DFT results

Crystal & Space group & Theory & Remark & Highest-frequency Γ mode without LO–TO splitting [1/cm] & measured \\
\hline
scheelite CaO$_4$W & - & LAK & without LO-TO splitting & 927 & highest zone-centre phonon 912 cm⁻¹ (scheelite, quoted from earlier observation) \\
gurimite (Ba$_3$O$_8$V$_2$) & - & DFT (LDA) & without LO-TO splitting & 877 & - \\
cubic F$_2$Sr & - & r2SCAN0 & without LO-TO splitting & 293 & highest zone-centre phonon 383 cm⁻¹ (fluorite, 300 K) \\
B1 BaSe & - & DFT-HSE06 & without LO-TO splitting & 105 & highest zone-centre phonon 100 cm⁻¹ (infrared reflection TO mode) \\
Ti3AlC2 & P63/mmc & revTPSS & without LO-TO splitting & 671 & highest zone-centre phonon 663 cm⁻¹ (by Raman scattering) \\
niningerite (MgS) & - & vdW-DF2 & without LO-TO splitting & 186 & highest zone-centre phonon 240 cm⁻¹ (infrared spectroscopy) \\
normal spinel Fe$_2$O$_4$Zn & - & r2SCAN+U & without LO-TO splitting & 662 & highest zone-centre phonon 647 cm⁻¹ (spinel, 300 K, Raman spectroscopy) \\
CdSiP2 & I-42d & MS2 & without LO-TO splitting & 501 & - \\
c-AsB & - & DFT (LDA) & without LO-TO splitting & 701 & highest zone-centre phonon 698 cm⁻¹ (zinc blende, single crystal, 294 K, Raman spectroscopy) \\
2H-Se$_2$W & - & HSE06+D3 & without LO-TO splitting & 329 & highest zone-centre phonon 310 cm⁻¹ (resonant Raman scattering) \\
fluorite EuF$_2$ & - & r2SCAN+D3 & without LO-TO splitting & 292 & - \\
K3SbS4 & Cmc21 & vdW-DF-cx & without LO-TO splitting & 360 & highest zone-centre phonon 390 cm⁻¹ (powder, Raman) \\
CdO & Fm$\bar{3}$m, cubic & r2SCANh & without LO-TO splitting & 267 & highest zone-centre phonon 262 cm⁻¹ (rocksalt, infrared measurements) \\
rock salt OSr & Fm$\bar{3}$m, cubic & DFT-PBEsol & without LO-TO splitting & 203 & highest zone-centre phonon 227 cm⁻¹ (infrared dielectric response) \\
tetragonal AgGaS$_2$ & - & r2SCAN+D4 & without LO-TO splitting & 367 & highest zone-centre phonon 368.3 cm⁻¹ (E(TO) mode) \\
pyrochlore Hf$_2$La$_2$O$_7$ & - & LAK & without LO-TO splitting & 757 & highest zone-centre phonon 755 cm⁻¹ (pyrochlore, powder, highest Raman-active mode, F2g, Raman spectroscopy) \\
1T-PtS$_2$ & - & PBE0 & it relaxed far from the starting structure; without LO-TO splitting & 348 & PtS2 (P-3m1): highest zone-centre phonon 343 cm⁻¹ (film, Raman) \\
Ti2InC & P63/mmc & r2SCAN+D3 & without LO-TO splitting & 644 & - \\
Ta2AlC MAX phase & P63/mmc & revTPSS & without LO-TO splitting & 685 & - \\
tetragonal NdO$_4$V & - & HSE06+D3 & without LO-TO splitting & 939 & highest zone-centre phonon 871 cm⁻¹ (Raman) \\
cubic diamond (C) & - & PET-OMAD, harmonic, on a structure that the potential relaxed and DFT didn't & without LO-TO splitting & 1279 & highest zone-centre phonon 1332 cm⁻¹ (diamond, single crystal, Raman) \\
chalcostibite CuS$_2$Sb & Pnma, orthorhombic & optB86b-vdW & without LO-TO splitting & 332 & CuS2Sb (orthorhombic chalcostibite, Pnma): highest zone-centre phonon 332 cm⁻¹ (film, Raman spectroscopy) \\
rhombohedral Br$_3$Cr & - & rVV10 & without LO-TO splitting & 283 & highest zone-centre phonon 278 cm⁻¹ (rhombohedral BiI3 type, single crystal, Raman spectroscopy) \\
O$_4$WZn & P2/c, monoclinic & DFT-r2SCAN & without LO-TO splitting & 901 & highest zone-centre phonon 906.9 cm⁻¹ (wolframite, 298 K, highest Raman-active mode, Ag; infrared modes not listed, Raman spectroscopy) \\